rhombohedral RuPt (space group R-3m, no. 166), -0.5% biaxial strain in the (0001) plane; PET-MAD-S 1.6 (machine-learned potential) (remark: without LO-TO splitting); highest optical phonon frequency at Γ: 226 cm-1
cubic SrTl (space group Pm-3m, no. 221), -1.2% biaxial strain in the (001) plane; GGA-PBEsol (remark: without LO-TO splitting); highest optical phonon frequency at Γ: 95 cm-1
diamond-cubic Ge; CHGNet 0.3.0 (machine-learned potential) (remark: without LO-TO splitting); highest optical phonon frequency at Γ: 157 cm-1 [measured: highest zone-centre phonon = 301 cm⁻¹ (Raman spectroscopy)]
rhombohedral SiGe (space group R-3m, no. 166); Tersoff (force field) (remark: without LO-TO splitting); highest optical phonon frequency at Γ: 502 cm-1 [measured: Si0.5Ge0.5 (diamond-type random alloy, Fd-3m): highest zone-centre phonon = 490 cm⁻¹ (film, 300 K, Raman scattering)]